- C10H16O5 (P1), at 1 GPa: HSE06+D3(BJ) computed electronic band gap 7.22 eV
- VCu3 (P63/mmc): SOGGA11 (remark: not the ground state) V/N 13.5 Å³/atom
- Cu2HfTe3 (Imm2): HSE06 computed smallest direct gap 1.449 eV, hole effective mass m_h* harmonically averaged over directions 0.419 m0
- B7Bi3As2Sb2 (R3m): revTPSS (remark: doubtful: it includes the strain energy of another functional's geometry) ΔH_f 0.56 eV atom⁻¹
- SOI2 (P21/m): PBEsol+D3 (remark: doubtful) hole effective mass m_h* harmonically averaged over directions 1.824 m0
- W2TiS2Se4 (P3m1), uniaxial strain ε = -3.6% along [11-20]: r2SCAN+D3(BJ) density of states within about 0.2 eV of the Fermi energy 0.203 states/eV per atom, elastic strain energy 15.91 meV per atom, axial stress under uniaxial loading (tensile positive) -7.067 GPa
- ScZr3Cu4 (P4/mmm): LDA density of states within about 0.4 eV of the Fermi energy 1.087 states/eV per atom
- Rh5Co (P2/m), ↑↑↓ spin order: MS-B86bl largest local magnetic moment (spin contribution) 1.943 μ_B, relative energy vs. the run started with all spins parallel -11.01 meV per Co atom
- C10H12N2O8S2 (P-1), at 1.5 GPa: r2SCAN+rVV10 (remark: doubtful: the cell isn't fully relaxed) V/N 9.3 Å³/atom; vs measured: C10H12N2O8S2 (P-1) at ambient pressure: volume = 10.53 Å³/atom (diffraction)
- MgMnO3 (Cmcm), constrained to the MgVO3 lattice: r2SCAN mean nearest-neighbour distance 1.822 Å, mean distance between the Mn site and its first-shell neighbors 1.697 Å
- TiTa2VS8 (P2/m), constrained to the HfTa2VS8 lattice: r2SCAN+D3(BJ) computed electronic band gap 0.00 eV
- Ba4ZnAg2Al (Cm): MACE-MPA-0 (machine-learned potential) (remark: doubtful: it relaxed to a cell whose proportions differ from the given one's by over 8%) aggregate shear-wave velocity V_S 1.285 km s⁻¹, elastic-constant Debye temperature T_D 128.8 K
- CuTi2Sb3 (P-4m2): mBEEF density of states within about 0.2 eV of the Fermi energy 0.733 states/eV per atom
- C4H10Se (P1): optB88-vdW electron effective mass 1.00 m0
- Cd2AuZn3 (R-3m), under biaxial strain of -1% in the (0001) plane: BEEF-vdW density of states within about 0.2 eV of the Fermi energy 0.269 states/eV per atom
- Sn3In2Se6 (P-31m): PBEsol V/N 26.7 Å³/atom
- Ba2Mn2Rh2As3P (C2): r2SCAN shortest Rh–X distance (X in the first shell) 2.264 Å, longest Rh–neighbour distance in the first coordination sphere 2.390 Å
- HfPtSSe3 (Pm): LAK (remark: doubtful: it includes the strain energy of another functional's geometry) ΔH_f -0.91 eV atom⁻¹
- BaMoS4 (I41/a): HSE03 computed smallest direct gap 1.759 eV
- Mg3Au4Al (I4/mmm): HSE06 density of states within about 0.2 eV of the Fermi energy 0.211 states/eV per atom
- V2Mn4GeSi (P4/mmm): PET-OMat-S (machine-learned potential) bulk modulus B_0 191 GPa
- K2AgAuTe2 (P-6m2): HSE06 ΔH_f -0.76 eV atom⁻¹
- LaZnGeI (R-3m): HSE06+D3(BJ) computed smallest direct gap 1.295 eV
- Pt8Pb (I4/mmm): r2SCAN V/N 16.1 Å³/atom
- SnSi2 (Pm): HSE06 computed smallest direct gap 0.777 eV
- C2GeSi (R3m): r2SCAN+rVV10 length of lattice vector a 2.895 Å, c-axis length 39.63 Å, D_calc 4.320 g/cm³, mean nearest-neighbour distance 1.848 Å, shortest Si–X distance (X in the first shell) 1.812 Å, longest Si–neighbour distance in the first coordination sphere 1.850 Å
- FePd4Ni4 (C2/m), +1% biaxial strain in the (100) plane: PBEsol V/N 12.7 Å³/atom
- Cu4STe3 (P4mm), constrained to the Fe4STe3 lattice: vdW-DF-cx computed electronic band gap 0.00 eV
- BeSiSb2 (Pmm2): r2SCAN energy relative to the I-42d ordering 7.386 meV per atom
- Xe (Fm-3m): rev-vdW-DF2 bulk modulus B_0 3 GPa; vs measured: Xe (fcc, Fm-3m): bulk modulus = 3.6 GPa
- In4Al2NAs5 (P3m1), under biaxial strain of -3% in the (0001) plane: r2SCAN computed electronic band gap 0.00 eV
- Li2CuBiS4 (Pc): LC-ωPBE computed electronic band gap 5.55 eV